{"formula": "ordered CuGaSe₀.₅S₁.₅", "sg": "C2", "xc": "DFT-r2SCAN", "κ_lat along the a axis at 300 K from the phonon Boltzmann equation in r2SCAN [W m⁻¹ K⁻¹]": 9.32, "component of the lattice thermal conductivity tensor along b at 300 K (DFT-r2SCAN, BTE) [W m⁻¹ K⁻¹]": 8.37, "lattice thermal conductivity along the c axis at 300 K (BTE, r2SCAN) [W m⁻¹ K⁻¹]": 9.28, "κ-weighted median phonon MFP (r2SCAN, BTE, 300 K) [nm]": 181.1, "mean κ_lat at 300 K with no phonon–isotope scattering (r2SCAN phonon BTE) [W m⁻¹ K⁻¹]": 9.15, "τ_4ph⁻¹/τ_tot⁻¹ for heat-carrying modes (r2SCAN-BTE, T = 300 K) [%]": 12.0}
{"formula": "V₂GdO₄", "sg": "I4₁/amd", "xc": "DFT-r2SCAN", "remark": "without scattering by electrons or spins", "κ_lat along the a axis at 300 K from the phonon Boltzmann equation in r2SCAN [W m⁻¹ K⁻¹]": 7.55, "component of the lattice thermal conductivity tensor along b at 300 K (DFT-r2SCAN, BTE) [W m⁻¹ K⁻¹]": 7.55, "lattice thermal conductivity along the c axis at 300 K (BTE, r2SCAN) [W m⁻¹ K⁻¹]": 5.99, "mean κ_lat at 300 K with no phonon–isotope scattering (r2SCAN phonon BTE) [W m⁻¹ K⁻¹]": 7.07, "lattice thermal conductivity along the most conductive direction at 300 K (BTE, r2SCAN) [W m⁻¹ K⁻¹]": 7.55}
{"formula": "AlPtO₄", "sg": "I4₁md", "xc": "DFT-r2SCAN", "remark": "without scattering by electrons or spins", "κ_lat along the a axis at 300 K from the phonon Boltzmann equation in r2SCAN [W m⁻¹ K⁻¹]": 40.09, "component of the lattice thermal conductivity tensor along b at 300 K (DFT-r2SCAN, BTE) [W m⁻¹ K⁻¹]": 40.09, "lattice thermal conductivity along the c axis at 300 K (BTE, r2SCAN) [W m⁻¹ K⁻¹]": 43.92, "mean κ_lat at 300 K with no phonon–isotope scattering (r2SCAN phonon BTE) [W m⁻¹ K⁻¹]": 41.68, "lattice thermal conductivity along the most conductive direction at 300 K (BTE, r2SCAN) [W m⁻¹ K⁻¹]": 43.92}
{"formula": "MnSr₂SbO₆", "sg": "I4/m", "xc": "DFT-r2SCAN", "remark": "without scattering by spins", "κ_lat along the a axis at 300 K from the phonon Boltzmann equation in r2SCAN [W m⁻¹ K⁻¹]": 4.69, "component of the lattice thermal conductivity tensor along b at 300 K (DFT-r2SCAN, BTE) [W m⁻¹ K⁻¹]": 4.69, "lattice thermal conductivity along the c axis at 300 K (BTE, r2SCAN) [W m⁻¹ K⁻¹]": 3.84, "mean κ_lat at 300 K with no phonon–isotope scattering (r2SCAN phonon BTE) [W m⁻¹ K⁻¹]": 4.41, "lattice thermal conductivity along the most conductive direction at 300 K (BTE, r2SCAN) [W m⁻¹ K⁻¹]": 4.69}
{"formula": "BiGd₃O₃", "sg": "C2/m", "xc": "DFT-r2SCAN", "remark": "without scattering by spins", "κ_lat along the a axis at 300 K from the phonon Boltzmann equation in r2SCAN [W m⁻¹ K⁻¹]": 2.20, "component of the lattice thermal conductivity tensor along b at 300 K (DFT-r2SCAN, BTE) [W m⁻¹ K⁻¹]": 3.54, "lattice thermal conductivity along the c axis at 300 K (BTE, r2SCAN) [W m⁻¹ K⁻¹]": 1.91, "mean κ_lat at 300 K with no phonon–isotope scattering (r2SCAN phonon BTE) [W m⁻¹ K⁻¹]": 2.50, "lattice thermal conductivity along the most conductive direction at 300 K (BTE, r2SCAN) [W m⁻¹ K⁻¹]": 3.54}
{"formula": "zinc-blende BeS", "sg": "F-43m", "xc": "DFT-r2SCAN", "κ_lat along the a axis at 300 K from the phonon Boltzmann equation in r2SCAN [W m⁻¹ K⁻¹]": 149.78, "component of the lattice thermal conductivity tensor along b at 300 K (DFT-r2SCAN, BTE) [W m⁻¹ K⁻¹]": 149.78, "lattice thermal conductivity along the c axis at 300 K (BTE, r2SCAN) [W m⁻¹ K⁻¹]": 149.78, "κ-weighted median phonon MFP (r2SCAN, BTE, 300 K) [nm]": 153.5, "mean κ_lat at 300 K with no phonon–isotope scattering (r2SCAN phonon BTE) [W m⁻¹ K⁻¹]": 162.37, "τ_4ph⁻¹/τ_tot⁻¹ for heat-carrying modes (r2SCAN-BTE, T = 300 K) [%]": 5.2}
{"formula": "Sn₂HgBeAs₄", "sg": "I4̄2m", "xc": "r2SCAN+rVV10", "κ_lat along the a axis at 300 K from the phonon Boltzmann equation in r2SCAN [W m⁻¹ K⁻¹]": 6.72, "component of the lattice thermal conductivity tensor along b at 300 K (DFT-r2SCAN, BTE) [W m⁻¹ K⁻¹]": 6.72, "lattice thermal conductivity along the c axis at 300 K (BTE, r2SCAN) [W m⁻¹ K⁻¹]": 4.68, "κ-weighted median phonon MFP (r2SCAN, BTE, 300 K) [nm]": 52.6, "mean κ_lat at 300 K with no phonon–isotope scattering (r2SCAN phonon BTE) [W m⁻¹ K⁻¹]": 6.20, "τ_4ph⁻¹/τ_tot⁻¹ for heat-carrying modes (r2SCAN-BTE, T = 300 K) [%]": 19.6}
{"formula": "kesterite-type SnZnCu₂S₄", "xc": "DFT-r2SCAN", "κ_lat along the a axis at 300 K from the phonon Boltzmann equation in r2SCAN [W m⁻¹ K⁻¹]": 9.33, "component of the lattice thermal conductivity tensor along b at 300 K (DFT-r2SCAN, BTE) [W m⁻¹ K⁻¹]": 9.33, "lattice thermal conductivity along the c axis at 300 K (BTE, r2SCAN) [W m⁻¹ K⁻¹]": 9.62, "κ-weighted median phonon MFP (r2SCAN, BTE, 300 K) [nm]": 206.5, "mean κ_lat at 300 K with no phonon–isotope scattering (r2SCAN phonon BTE) [W m⁻¹ K⁻¹]": 9.52, "τ_4ph⁻¹/τ_tot⁻¹ for heat-carrying modes (r2SCAN-BTE, T = 300 K) [%]": 17.0, "measured": "thermal conductivity 5.1 W/(m K) (single crystal, 295 K, 3-omega method), thermal conductivity 4.72 W/(m K) (300 K)"}
{"formula": "YRbTe₂", "sg": "P6₃/mmc", "xc": "r2SCAN+rVV10", "κ_lat along the a axis at 300 K from the phonon Boltzmann equation in r2SCAN [W m⁻¹ K⁻¹]": 3.10, "component of the lattice thermal conductivity tensor along b at 300 K (DFT-r2SCAN, BTE) [W m⁻¹ K⁻¹]": 3.10, "lattice thermal conductivity along the c axis at 300 K (BTE, r2SCAN) [W m⁻¹ K⁻¹]": 1.97, "κ-weighted median phonon MFP (r2SCAN, BTE, 300 K) [nm]": 15.7, "mean κ_lat at 300 K with no phonon–isotope scattering (r2SCAN phonon BTE) [W m⁻¹ K⁻¹]": 2.76, "τ_4ph⁻¹/τ_tot⁻¹ for heat-carrying modes (r2SCAN-BTE, T = 300 K) [%]": 10.4}
{"formula": "BaGe2O5", "sg": "Cmce", "xc": "DFT-r2SCAN", "κ_lat along the a axis at 300 K from the phonon Boltzmann equation in r2SCAN [W m⁻¹ K⁻¹]": 6.70, "component of the lattice thermal conductivity tensor along b at 300 K (DFT-r2SCAN, BTE) [W m⁻¹ K⁻¹]": 5.21, "lattice thermal conductivity along the c axis at 300 K (BTE, r2SCAN) [W m⁻¹ K⁻¹]": 2.49, "κ-weighted median phonon MFP (r2SCAN, BTE, 300 K) [nm]": 40.1, "mean κ_lat at 300 K with no phonon–isotope scattering (r2SCAN phonon BTE) [W m⁻¹ K⁻¹]": 4.84, "τ_4ph⁻¹/τ_tot⁻¹ for heat-carrying modes (r2SCAN-BTE, T = 300 K) [%]": 4.4}
{"formula": "ordered Mg₀.₂₅Cd₀.₇₅Te", "sg": "P4̄3m", "xc": "r2SCAN+rVV10", "κ_lat along the a axis at 300 K from the phonon Boltzmann equation in r2SCAN [W m⁻¹ K⁻¹]": 4.19, "component of the lattice thermal conductivity tensor along b at 300 K (DFT-r2SCAN, BTE) [W m⁻¹ K⁻¹]": 4.19, "lattice thermal conductivity along the c axis at 300 K (BTE, r2SCAN) [W m⁻¹ K⁻¹]": 4.19, "κ-weighted median phonon MFP (r2SCAN, BTE, 300 K) [nm]": 129.5, "mean κ_lat at 300 K with no phonon–isotope scattering (r2SCAN phonon BTE) [W m⁻¹ K⁻¹]": 4.24, "τ_4ph⁻¹/τ_tot⁻¹ for heat-carrying modes (r2SCAN-BTE, T = 300 K) [%]": 30.0}
{"formula": "double perovskite Ca₃TeO₆", "xc": "DFT-r2SCAN", "κ_lat along the a axis at 300 K from the phonon Boltzmann equation in r2SCAN [W m⁻¹ K⁻¹]": 3.23, "component of the lattice thermal conductivity tensor along b at 300 K (DFT-r2SCAN, BTE) [W m⁻¹ K⁻¹]": 3.41, "lattice thermal conductivity along the c axis at 300 K (BTE, r2SCAN) [W m⁻¹ K⁻¹]": 3.42, "κ-weighted median phonon MFP (r2SCAN, BTE, 300 K) [nm]": 26.2, "mean κ_lat at 300 K with no phonon–isotope scattering (r2SCAN phonon BTE) [W m⁻¹ K⁻¹]": 3.30, "τ_4ph⁻¹/τ_tot⁻¹ for heat-carrying modes (r2SCAN-BTE, T = 300 K) [%]": 16.4}
{"formula": "Y4Zr3O12", "sg": "P-1", "xc": "DFT-r2SCAN", "κ_lat along the a axis at 300 K from the phonon Boltzmann equation in r2SCAN [W m⁻¹ K⁻¹]": 6.37, "component of the lattice thermal conductivity tensor along b at 300 K (DFT-r2SCAN, BTE) [W m⁻¹ K⁻¹]": 7.18, "lattice thermal conductivity along the c axis at 300 K (BTE, r2SCAN) [W m⁻¹ K⁻¹]": 5.39, "κ-weighted median phonon MFP (r2SCAN, BTE, 300 K) [nm]": 56.2, "mean κ_lat at 300 K with no phonon–isotope scattering (r2SCAN phonon BTE) [W m⁻¹ K⁻¹]": 6.39, "τ_4ph⁻¹/τ_tot⁻¹ for heat-carrying modes (r2SCAN-BTE, T = 300 K) [%]": 3.7}
{"formula": "Al₃AgAs₂Te₂", "sg": "P4̄m2", "xc": "DFT-r2SCAN", "κ_lat along the a axis at 300 K from the phonon Boltzmann equation in r2SCAN [W m⁻¹ K⁻¹]": 3.78, "component of the lattice thermal conductivity tensor along b at 300 K (DFT-r2SCAN, BTE) [W m⁻¹ K⁻¹]": 3.78, "lattice thermal conductivity along the c axis at 300 K (BTE, r2SCAN) [W m⁻¹ K⁻¹]": 1.24, "κ-weighted median phonon MFP (r2SCAN, BTE, 300 K) [nm]": 16.3, "mean κ_lat at 300 K with no phonon–isotope scattering (r2SCAN phonon BTE) [W m⁻¹ K⁻¹]": 2.95, "τ_4ph⁻¹/τ_tot⁻¹ for heat-carrying modes (r2SCAN-BTE, T = 300 K) [%]": 20.0}
{"formula": "chalcopyrite GaCuTe₂", "xc": "r2SCAN+rVV10", "κ_lat along the a axis at 300 K from the phonon Boltzmann equation in r2SCAN [W m⁻¹ K⁻¹]": 13.21, "component of the lattice thermal conductivity tensor along b at 300 K (DFT-r2SCAN, BTE) [W m⁻¹ K⁻¹]": 13.21, "lattice thermal conductivity along the c axis at 300 K (BTE, r2SCAN) [W m⁻¹ K⁻¹]": 13.18, "κ-weighted median phonon MFP (r2SCAN, BTE, 300 K) [nm]": 197.9, "mean κ_lat at 300 K with no phonon–isotope scattering (r2SCAN phonon BTE) [W m⁻¹ K⁻¹]": 13.47, "τ_4ph⁻¹/τ_tot⁻¹ for heat-carrying modes (r2SCAN-BTE, T = 300 K) [%]": 15.6, "measured": "thermal conductivity 0.064 W/(cm K) (chalcopyrite)"}
{"formula": "Li2TeO4", "sg": "P4122", "xc": "DFT-r2SCAN", "κ_lat along the a axis at 300 K from the phonon Boltzmann equation in r2SCAN [W m⁻¹ K⁻¹]": 4.17, "component of the lattice thermal conductivity tensor along b at 300 K (DFT-r2SCAN, BTE) [W m⁻¹ K⁻¹]": 4.17, "lattice thermal conductivity along the c axis at 300 K (BTE, r2SCAN) [W m⁻¹ K⁻¹]": 3.98, "κ-weighted median phonon MFP (r2SCAN, BTE, 300 K) [nm]": 44.6, "mean κ_lat at 300 K with no phonon–isotope scattering (r2SCAN phonon BTE) [W m⁻¹ K⁻¹]": 4.15, "τ_4ph⁻¹/τ_tot⁻¹ for heat-carrying modes (r2SCAN-BTE, T = 300 K) [%]": 6.3}
{"formula": "BaSb", "sg": "P6̄2m", "xc": "DFT-r2SCAN", "κ_lat along the a axis at 300 K from the phonon Boltzmann equation in r2SCAN [W m⁻¹ K⁻¹]": 2.09, "component of the lattice thermal conductivity tensor along b at 300 K (DFT-r2SCAN, BTE) [W m⁻¹ K⁻¹]": 2.09, "lattice thermal conductivity along the c axis at 300 K (BTE, r2SCAN) [W m⁻¹ K⁻¹]": 1.96, "κ-weighted median phonon MFP (r2SCAN, BTE, 300 K) [nm]": 25.8, "mean κ_lat at 300 K with no phonon–isotope scattering (r2SCAN phonon BTE) [W m⁻¹ K⁻¹]": 2.05, "τ_4ph⁻¹/τ_tot⁻¹ for heat-carrying modes (r2SCAN-BTE, T = 300 K) [%]": 6.9}
{"formula": "PdLa₂Se₃", "sg": "Pnma", "xc": "r2SCAN+rVV10", "κ_lat along the a axis at 300 K from the phonon Boltzmann equation in r2SCAN [W m⁻¹ K⁻¹]": 0.59, "component of the lattice thermal conductivity tensor along b at 300 K (DFT-r2SCAN, BTE) [W m⁻¹ K⁻¹]": 1.02, "lattice thermal conductivity along the c axis at 300 K (BTE, r2SCAN) [W m⁻¹ K⁻¹]": 0.59, "κ-weighted median phonon MFP (r2SCAN, BTE, 300 K) [nm]": 5.0, "mean κ_lat at 300 K with no phonon–isotope scattering (r2SCAN phonon BTE) [W m⁻¹ K⁻¹]": 0.74, "τ_4ph⁻¹/τ_tot⁻¹ for heat-carrying modes (r2SCAN-BTE, T = 300 K) [%]": 20.0}
{"formula": "Cu₂SiTe₂S", "sg": "Cmc2₁", "xc": "DFT-r2SCAN", "κ_lat along the a axis at 300 K from the phonon Boltzmann equation in r2SCAN [W m⁻¹ K⁻¹]": 4.22, "component of the lattice thermal conductivity tensor along b at 300 K (DFT-r2SCAN, BTE) [W m⁻¹ K⁻¹]": 4.32, "lattice thermal conductivity along the c axis at 300 K (BTE, r2SCAN) [W m⁻¹ K⁻¹]": 4.59, "κ-weighted median phonon MFP (r2SCAN, BTE, 300 K) [nm]": 135.5, "mean κ_lat at 300 K with no phonon–isotope scattering (r2SCAN phonon BTE) [W m⁻¹ K⁻¹]": 4.43, "τ_4ph⁻¹/τ_tot⁻¹ for heat-carrying modes (r2SCAN-BTE, T = 300 K) [%]": 10.7}
{"formula": "Ga2SiTe", "sg": "I-42d", "xc": "r2SCAN+rVV10", "κ_lat along the a axis at 300 K from the phonon Boltzmann equation in r2SCAN [W m⁻¹ K⁻¹]": 12.75, "component of the lattice thermal conductivity tensor along b at 300 K (DFT-r2SCAN, BTE) [W m⁻¹ K⁻¹]": 12.75, "lattice thermal conductivity along the c axis at 300 K (BTE, r2SCAN) [W m⁻¹ K⁻¹]": 11.13, "κ-weighted median phonon MFP (r2SCAN, BTE, 300 K) [nm]": 164.6, "mean κ_lat at 300 K with no phonon–isotope scattering (r2SCAN phonon BTE) [W m⁻¹ K⁻¹]": 12.60, "Γ_4ph/Γ_total of heat-carrying phonons (r2SCAN+vdW, 300 K) [%]": 10.3}
{"formula": "chalcopyrite ZnSiAs₂", "xc": "DFT-r2SCAN", "κ_lat along the a axis at 300 K from the phonon Boltzmann equation in r2SCAN [W m⁻¹ K⁻¹]": 22.53, "component of the lattice thermal conductivity tensor along b at 300 K (DFT-r2SCAN, BTE) [W m⁻¹ K⁻¹]": 22.53, "lattice thermal conductivity along the c axis at 300 K (BTE, r2SCAN) [W m⁻¹ K⁻¹]": 20.80, "κ-weighted median phonon MFP (r2SCAN, BTE, 300 K) [nm]": 254.9, "mean κ_lat at 300 K with no phonon–isotope scattering (r2SCAN phonon BTE) [W m⁻¹ K⁻¹]": 22.83, "τ_4ph⁻¹/τ_tot⁻¹ for heat-carrying modes (r2SCAN-BTE, T = 300 K) [%]": 9.6, "measured": "thermal conductivity 14 W/(m K) (300 K), thermal conductivity 0.14 W/(cm K) (300 K)"}
{"formula": "arsenopyrite-type RhP₂", "xc": "DFT-r2SCAN", "κ_lat along the a axis at 300 K from the phonon Boltzmann equation in r2SCAN [W m⁻¹ K⁻¹]": 40.54, "component of the lattice thermal conductivity tensor along b at 300 K (DFT-r2SCAN, BTE) [W m⁻¹ K⁻¹]": 46.21, "lattice thermal conductivity along the c axis at 300 K (BTE, r2SCAN) [W m⁻¹ K⁻¹]": 44.90, "κ-weighted median phonon MFP (r2SCAN, BTE, 300 K) [nm]": 157.3, "mean κ_lat at 300 K with no phonon–isotope scattering (r2SCAN phonon BTE) [W m⁻¹ K⁻¹]": 43.48, "τ_4ph⁻¹/τ_tot⁻¹ for heat-carrying modes (r2SCAN-BTE, T = 300 K) [%]": 1.7}
{"formula": "AgCuCdSiTe4", "sg": "I-4", "xc": "r2SCAN+rVV10", "κ_lat along the a axis at 300 K from the phonon Boltzmann equation in r2SCAN [W m⁻¹ K⁻¹]": 2.06, "component of the lattice thermal conductivity tensor along b at 300 K (DFT-r2SCAN, BTE) [W m⁻¹ K⁻¹]": 2.06, "lattice thermal conductivity along the c axis at 300 K (BTE, r2SCAN) [W m⁻¹ K⁻¹]": 1.73, "κ-weighted median phonon MFP (r2SCAN, BTE, 300 K) [nm]": 75.7, "mean κ_lat at 300 K with no phonon–isotope scattering (r2SCAN phonon BTE) [W m⁻¹ K⁻¹]": 1.97, "τ_4ph⁻¹/τ_tot⁻¹ for heat-carrying modes (r2SCAN-BTE, T = 300 K) [%]": 20.8}
{"formula": "BeGeAsP", "sg": "Cc", "xc": "DFT-r2SCAN", "κ_lat along the a axis at 300 K from the phonon Boltzmann equation in r2SCAN [W m⁻¹ K⁻¹]": 47.30, "component of the lattice thermal conductivity tensor along b at 300 K (DFT-r2SCAN, BTE) [W m⁻¹ K⁻¹]": 46.65, "lattice thermal conductivity along the c axis at 300 K (BTE, r2SCAN) [W m⁻¹ K⁻¹]": 50.25, "κ-weighted median phonon MFP (r2SCAN, BTE, 300 K) [nm]": 408.2, "mean κ_lat at 300 K with no phonon–isotope scattering (r2SCAN phonon BTE) [W m⁻¹ K⁻¹]": 51.90, "τ_4ph⁻¹/τ_tot⁻¹ for heat-carrying modes (r2SCAN-BTE, T = 300 K) [%]": 5.0}